| Formula | Symmetry | System | Theory | Remark | Result | measured |
|---|---|---|---|---|---|---|
| monoclinic PbGe2Br6 | C2/m, #12 | sheet, 3-layer-thick film | HISS | - | theoretical smallest direct gap 3.506 eV | - |
| monoclinic AlAsSe3 | C2/m, #12 | neutral Al-on-As antisite defect (AlAs), 30-atom supercell | rVV10 | - | theoretical widest gap near the Fermi level 0.757 eV; theoretical gap between filled and empty levels 0.757 eV | - |
| SrCaSb | I4/mmm | (100) surface, 9.7 Å film | HSE12s | - | ionization potential 2.61 eV | - |
| TiTa8 | I4/mmm | (100) surface, 4.9 Å film | r2SCAN | - | work function 3.70 eV | - |
| orthorhombic Ir2NbYSb2 (100) surface | Pmn21, #31 | 8.9-Å-thick slab | HSE06 | - | theoretical smallest direct gap 0.427 eV | - |
| HfTiSi2O8 | Cm | neutral O vacancy (site 2 of 8), 36-atom cell | r2SCAN | - | net spin moment of the cell 0.000 μB | - |
| trigonal NbTaZr2Te8 | P-3m1, #164 | neutral Nb-on-Zr antisite defect (NbZr), 36-atom simulation cell, with respect to the elemental phases | HSE06+D3(BJ) | doubtful: it includes the strain energy of another functional's geometry | formation energy 1.99 eV | - |
| trigonal PdSc6Si2 | P31m, #157 | substitutional Bi on the Si site (BiSi), 1 out of 6 | r2SCAN+SOC | doubtful: the cells may differ in a second way, such as a distortion that only some of them made, so their differences needn't come from the stated change | density of states within about 0.4 eV of the Fermi level 1.089 states/eV per atom | - |
| trigonal FePdTe2 | P-3m1, #164 | - | r2SCAN+rVV10 | - | density of states within about 0.2 eV of the Fermi level 0.614 states/eV per atom; mean Fermi velocity 5.248 10⁵ m/s; spin polarisation near the Fermi level -22.29 %; largest spin moment on one atom 3.071 μB | - |
| zircon-type lutetium orthovanadate | - | substitutional Er on the Lu site (Er_Lu), 1 out of 6 | HSE06 | doubtful | theoretical widest gap near the Fermi level 4.589 eV | undoped LuVO4 (I41/amd): band gap = 3.87 eV (luminescence excitation spectra) |
| monoclinic Zr2Sc2N3 (001) surface | C2/m, #12 | 10.9-Å-thick slab | HISS+SOC | - | theoretical band gap 0.00 eV | - |
| post-perovskite calcium iridate | - | substitutional Se on the O site (SeO) (4-fold site), 1 out of 18 | PBEsol | - | substitution energy 4.61 eV | - |
| Hf2WTiO8 | Cmm2 | - | HSE06 | - | magnetic moment 0.17 μB/atom | - |
| Ca3NTe | Pm-3m | neutral N interstitial, 40-atom cell | LAK | - | density of states within about 0.4 eV of the Fermi level 0.265 states/eV per atom | - |
| FeCuO3 | R-3 | - | PBEsol | not the ground state | formation energy -1.02 eV/atom | - |
| tetragonal Ga4V2Sc (101) surface | I4/mmm, #139 | 4.0-Å-thick slab | HLE17 | - | density of states within about 0.2 eV of the Fermi level 1.064 states/eV per atom | - |